Calculated properties

tetragonal CuAsN₂ in I4̄2d, no. 122 by PBEsol+D3 → VRH shear modulus G 58.14 GPa, modulus of elasticity (Hill average) 155.8 GPa, elastic constant C11 207.4 GPa, elastic constant C12 153.1 GPa, elastic constant C13 133.5 GPa, elastic constant C33 208.9 GPa
AlB2-type CrB2 in P6/mmm by r²SCAN+rVV10 (remark: doubtful) → VRH shear modulus G 199.3 GPa, modulus of elasticity (Hill average) 473.4 GPa, elastic constant C11 610.9 GPa, elastic constant C12 137.1 GPa, elastic constant C13 105.8 GPa, elastic constant C33 403.8 GPa; vs measured: shear modulus = 175 GPa (single crystal, 300 K, rectangular parallelepiped resonance), Young's modulus = 540 GPa, C11 = 583.7 GPa (single crystal, 300 K, rectangular parallelepiped resonance), C12 = 117.3 GPa (single crystal, 300 K, rectangular parallelepiped resonance), C13 = 119.7 GPa (single crystal, 300 K, rectangular parallelepiped resonance), C33 = 343.3 GPa (single crystal, 300 K, rectangular parallelepiped resonance)
cubic intermetallic Ag₄InBi in F4̄3m, no. 216 by DFT-PBEsol (remark: doubtful) → VRH shear modulus G 18.81 GPa, modulus of elasticity (Hill average) 52.64 GPa, elastic constant C11 104.9 GPa, elastic constant C44 23.74 GPa, Hill-averaged Poisson ratio 0.399, longitudinal wave velocity of the polycrystalline aggregate 3.288 km s⁻¹
Pd2PtHg2O8 in C2/m by MACE-MPA-0 (machine-learned potential) → VRH shear modulus G 29.43 GPa, modulus of elasticity (Hill average) 79.97 GPa, Hill-averaged Poisson ratio 0.359, longitudinal wave velocity of the polycrystalline aggregate 3.916 km s⁻¹, shear sound speed (polycrystalline) 1.839 km s⁻¹, Debye characteristic temperature from elastic data 257.2 K